| Compound | Symmetry | System | Method | Remark | Highest Γ-point phonon frequency [cm^-1] | experiment |
|---|---|---|---|---|---|---|
| TaRuRh2 | P4/mmm, tetragonal | - | MACE-MPA-0 (machine-learned potential) | without LO-TO splitting | 189 | - |
| Ca2Al2Se5 | P-3m1, trigonal | - | HSE06+D3 | without LO-TO splitting | 477 | - |
| Mg3NBi | Pm-3m, cubic | - | PET-MAD-S 1.6 (machine-learned potential) | without LO-TO splitting | 398 | - |
| Mg2BeS3 | Cc, monoclinic | - | DFT-PBEsol | without LO-TO splitting | 519 | - |
| Cd3ZnS3Te | Pm, monoclinic | - | DFT (LDA) | without LO-TO splitting | 318 | - |
| Y3AsTe2 | P-3m1 | +1.5% biaxial strain in the (0001) plane, other dimensions held | PET-OMat-S (machine-learned potential) | without LO-TO splitting | 191 | - |
| Sr2MnSeO6 | I4/m, tetragonal | with the lattice vectors of Sr2MnTeO6 | DFT-PBEsol | without LO-TO splitting | 552 | - |
| NiCu3 | Pm-3m, cubic | - | DFT-PBEsol | without LO-TO splitting | 274 | - |
| BeSe2 | Pa-3, cubic | - | N12 | without LO-TO splitting | 353 | - |
| SrSnS2 | Cm | - | DFT-PBEsol | without LO-TO splitting | 226 | - |
| CdI2-type silicon disulfide | - | uniaxial ε_[11-20] = +1%, ε⊥ = 0 | r²SCAN+D3(BJ) | without LO-TO splitting | 573 | unstrained SiS2 (bulk chain structure of edge-sharing tetrahedra, Ibam): highest zone-centre phonon = 630 cm⁻¹ (Raman) |
| Sn4SSeTe2 | R-3m, rhombohedral | - | vdW-DF2 | without LO-TO splitting | 168 | - |